Calculated properties

Task: estimate the DFT (r2SCAN) result for orthorhombic HfTaNb2C4 (Cmmm).
Answer: density of states within about 0.2 eV of the Fermi level 0.323 states/eV per atom

Q: What does r2SCAN-L give for orthorhombic CaO2 (Immm) (at 10 GPa)?
A: The volume is 12 Å³ per atom.

Task: estimate the DFT (r2SCAN) result for rhombohedral CdZnTe2 (R3m) (remark: doubtful).
Answer: mean lattice thermal conductivity at 300 K 4.433 W/(m K), lattice thermal conductivity along the c axis at 300 K 3.672 W/(m K) and mean lattice thermal conductivity at 300 K with a single isotope of each element 4.519 W/(m K)
Experiment gives Cd0.5Zn0.5Te (alloy, F-43m) a thermal conductivity of 2.473 W/(m K) (295 K, photopyroelectric diffusivity and effusivity).

Q: What does DFT (LDA) give for monoclinic Ga3AlN3As (Pm)?
A: The density of states within about 0.4 eV of the Fermi level is 0.059 states/eV per atom.

Task: estimate the hybrid DFT (HSE06) result for ZrAuIn (P-6m2).
Answer: shear modulus (Hill average) 59.90 GPa, Young's modulus (Hill average) 154.3 GPa, elastic constant C11 228.3 GPa, elastic constant C12 103.2 GPa, elastic constant C13 64.28 GPa and elastic constant C33 187.6 GPa

Task: estimate the optB88-vdW result for orthorhombic Pb4SeS2Te (Pmmm).
Answer: formation energy -0.6 eV per atom

Task: estimate the DFT (PBEsol) result for FeMo2Mn (F-43m).
Answer: net magnetic moment 0.8 μB per atom

Task: estimate the Tersoff (force field) result for monoclinic SiO2 (C2) (-0.75% uniaxial strain along [100]).
Answer: energy relative to the unstrained cell 0.247 meV/atom and uniaxial stress, positive in tension -0.549 GPa

Task: estimate the HSE06+D3(BJ) result for trigonal Sn3VS7Te (P3m1).
Answer: largest spin moment on one atom 1.783 μB

Task: estimate the hybrid DFT (HSE06) result for monoclinic Ca2Cu4SeS3 (Cm).
Answer: formation energy -1.1 eV per atom

Q: What does DFT (PBEsol) give for monoclinic Pb2Cd2S3Te (Pm) (+1.5% uniaxial strain along [010])?
A: The energy relative to the unstrained cell is 0.707 meV/atom and the uniaxial stress, positive in tension is 0.513 GPa.

Task: estimate the hybrid DFT (HSE06) result for monoclinic CsKAgSb (P2_1/m) (-2.4% biaxial strain in the (001) plane).
Answer: volume 38 Å³ per atom

Task: estimate the DFT (PBEsol) result for TiSi2C3 (I-4m2) (+0.75% uniaxial strain along [001]).
Answer: energy relative to the unstrained cell 0.440 meV/atom and uniaxial stress, positive in tension 1.845 GPa

Task: estimate the MACE-MPA-0 (machine-learned potential) result for orthorhombic La2GeSi (Pmc2_1).
Answer: shear modulus (Hill average) 37.59 GPa, Young's modulus (Hill average) 93.07 GPa, Poisson's ratio (Hill average) 0.238, longitudinal speed of sound in a polycrystal 4.250 km/s, transverse speed of sound in a polycrystal 2.493 km/s and elastic Debye temperature 277.8 K

Task: estimate the hybrid DFT (HSE06) result for trigonal Al2Tl2TeSe3 (P3m1).
Answer: bulk modulus 47 GPa

Task: estimate the hybrid DFT (HSE06) result for AgInCl4 (I-4) (at 3 GPa).
Answer: volume 26 Å³ per atom

Task: estimate the SOGGA11 result for orthorhombic MgHg4STe4 (Imm2).
Answer: volume 36 Å³ per atom

Q: What does PET-OMAD-S (machine-learned potential) give for CaF2 (Fm-3m) (+2.25% shear strain between [001] and [110])?
A: The energy relative to the unstrained cell is 0.718 meV/atom and the shear stress is 0.773 GPa.

Task: estimate the hybrid DFT (HSE06) result for monoclinic La4NiPt3Si4 (C2) (at 0.5 GPa).
Answer: density of states within about 0.4 eV of the Fermi level 0.509 states/eV per atom

Q: What does DFT (PBEsol) give for MgCd3Se3S (R3m)?
A: The longitudinal speed of sound in a polycrystal is 3.878 km/s, the transverse speed of sound in a polycrystal is 1.788 km/s and the elastic Debye temperature is 200.6 K.

Q: What does SevenNet-0 (machine-learned potential) give for rhombohedral MgCdO2 (R3m)?
A: The shear modulus (Hill average) is 27.98 GPa, the Young's modulus (Hill average) is 76.47 GPa, the energy relative to the R-3m structure is 42.24 meV/atom, the Poisson's ratio (Hill average) is 0.366, the longitudinal speed of sound in a polycrystal is 5.259 km/s and the transverse speed of sound in a polycrystal is 2.416 km/s.

Q: What does DFT (PBEsol) give for rhombohedral KLaS2 (R-3m)?
A: The static dielectric constant is 13.

Task: estimate the hybrid DFT (HSE06) result for CoAl4 (R-3m).
Answer: density of states within about 0.2 eV of the Fermi level 0.236 states/eV per atom, spin polarisation near the Fermi level -1.83 % and largest spin moment on one atom 1.666 μB

Q: What does DFT (PBEsol) give for rhombohedral GaN (R3m)?
A: The volume is 11 Å³ per atom.
In experiments on GaN (P63mc), the volume is 11.52 Å³/atom (diffraction).